ZnCo3Te4 (space group P-43m), double counting: following, bands: r2scan, kelvin: 600, wavelength: 633 by r2SCAN+DMFT at 600 K with no U on the anions, paramagnetic, at long wavelengths => long-wavelength refractive index from DMFT 2.51
PbSnSbO6 (space group P312) by r²SCAN => G-modulus 59 GPa, Young's modulus 152 GPa
Li3AuZnAlAs3(301) (space group C2221) by r²SCAN => E_surf 0.58 J/m²
Sc2MgB6 (space group Pmma) by r²SCAN => magnetic moment 0.00 Bohr magnetons per atom
SiC2 (space group P43212), (001) surface by r²SCAN (remark: may be polar) => E_surf 1.42 J/m²
SrAl2Ge2As2 (space group R-3m), temperature: 300 by r2SCAN+rVV10 => highest principal lattice thermal conductivity (LTC) at 300 K from an r2SCAN phonon BTE calculation 16.60 W/(m K), mean κ_lat at 300 K with no phonon–isotope scattering (r2SCAN phonon BTE) 15.19 W/(m K), four-phonon contribution to the total scattering rate of heat-carrying phonons at 300 K (BTE, r2SCAN) 7.0 %, phonon mean-free-path at a normalised accumulated thermal conductivity of 0.5 at 300 K (Peierls–Boltzmann equation, r²SCAN) 55.0 nm, κ_lat along the a axis at 300 K from the phonon Boltzmann equation in r2SCAN 16.60 W/(m K), component of the lattice thermal conductivity tensor along b at 300 K (DFT-r2SCAN, BTE) 16.60 W/(m K)
zinc nitrate (Zn(NO3)2) (space group R-3) by BSE on r2SCAN => N K-edge XLD 21.29 Mb, energy of the first N K-edge peak below the conduction band minimum (BSE) 5.5 eV
Pb2PoTe (space group Fd-3m) by r2SCAN+rVV10 => G-modulus 26 GPa, Young's modulus 66 GPa
Mg17Ga12 (space group I-43m) by r²SCAN => magnetic moment 0.00 Bohr magnetons per atom
SnGeTe2 (space group R3m), temperature: 600, bands: hse06, carriers: electrons, doping: 19 by AMSET without the carriers' screening of phonons (r2SCAN's bands fitted to HSE06's, with spin-orbit coupling) => fraction of electron scattering due to polar phonons in the pure crystal at 600 K 71 %, Fröhlich scattering rate for electrons in the pristine material at 600 K 38.2 per ps, electrical conductivity σ calculated with AMSET for 10¹⁹ cm⁻³ electron doping at 600 K 136 S/cm, Seebeck coefficient calculated with AMSET at 600 K and an electron concentration of 10¹⁹ cm⁻³ -362 μV K⁻¹
ZnCrTeO6 (space group P42nm), temperature: 300 by Boltzmann equation in r2SCAN+U (remark: without scattering by spins) => average κ_lat (r2SCAN+U, 300 K) 8.20 W/(m K), lattice thermal conductivity along the least conductive direction at 300 K (BTE, r2SCAN+U) 7.35 W/(m K), lattice thermal conductivity anisotropy κ_max/κ_min at 300 K (r2SCAN+U, BTE) 1.18
Sc3MgN (space group Pm-3m), (110) surface by r²SCAN => workfunction 3.55 eV
NpNbO5 (space group C2/m) by r²SCAN => maximum local magnetic moment 1.67 Bohr magnetons, Js 0.00 T, energy of the lowest non-ferromagnetic order relative to the ferromagnetic state -0.8 meV per magnetic atom
Sr8As5Br (space group I-4) by HSE => valence-band Nv*K* at the HSE06 level 0.9, minimum effective mass of holes over all directions at the HSE06 level 0.64 m0, HSE06-calculated hole mass mh along the highest-mass direction 0.97 m0, smallest HSE06 direct gap between the top two valence bands near the band edge 0.05 eV, assured HSE06 complexity factor for holes 0.9, assured hole density-of-states effective mass (HSE06) 0.65 m0
LaIrSb3(011) (space group Pbcm) by r²SCAN => workfunction 3.81 eV
KVTeO6 (space group Ima2) by r2SCAN+U => G-modulus 38.6 GPa, Young's modulus 98.6 GPa
CaYOs4 (space group P63mc) by GGA-PBEsol => ρ 14.12 g/cm³, energy relative to competing phases 58 meV per atom, density of states at the Fermi level 0.97 per eV per atom
InSn (space group P4/mmm) by r2SCAN+rVV10 => magnetic moment 0.00 Bohr magnetons per atom
Li3La3Bi4 (space group I-43d) by r²SCAN => average volume per atom 27.0 A^3/atom
Ho3S4 (space group I-43d) by r²SCAN => ΔHf -2.27 eV/atom
Cs4Te3SeS2 (space group P1) by r2SCAN+rVV10 => magnetic moment 0.00 Bohr magnetons per atom
ZnAl (space group P63/mmc) by r²SCAN => ΔHf 0.02 eV/atom
Zn4Sb2Te3 (space group P2221) by G0W0 with spin-orbit coupling => calculated band gap 1.70 eV
Zr2Te3(0001) (space group R-3) by r2SCAN+rVV10 => E_surf 0.75 J/m²
ReRuOsB6 (space group Ama2), gap: HSE06 by Meep, on r2SCAN => best focus (BF) difference between two pitches on the photomask 5.3 nm, image contrast of the mask's dense lines 95.3 %
ScZr5Be2B10 (space group Amm2), spin-orbit: if heavy by r²SCAN => r2SCAN resistivity of a square wire of width 8 nm at 300 K, including any spin-orbit correction 21.1 micro-ohm cm
AlSiP (space group P3m1) by DD-r2SCANH => calculated band gap 1.42 eV
aluminum arsenate (AlAsO4) (space group I41md) by HSE => calculated band gap 3.04 eV
GaAlO3 (space group R-3) by DD-RSH-CAM with spin-orbit coupling => calculated band gap 7.66 eV [experiment: GaAlO3 (alloy, R-3c): band gap = 6.45 eV (film, XPS energy-loss onset)]
scandium monosilicide (ScSi) (space group I41/amd), spin-orbit: if heavy by phonons alone in r2SCAN, at 300 K => phonon-limited electrical resistivity at 300 K (r2SCAN, including any spin-orbit correction) 37.75 micro-ohm cm, conduction-electron mean free path at 300 K calculated with r2SCAN plus any correction for spin-orbit interaction 5.6 nm
K3As4OBr2Cl4F7 (space group P1) by HSE => calculated Eg (direct) 4.94 eV, calculated energy gap including spin-orbit interaction 4.88 eV, ρ 2.53 g/cm³, energy relative to competing phases 25 meV per atom
In2WO6 (space group P321) by r2SCAN with the gap of HSE06, with independent particles => extinction coefficient κ of the film at a wavelength of 248 nm 0.85, refractive index n of the film at 248 nm 3.32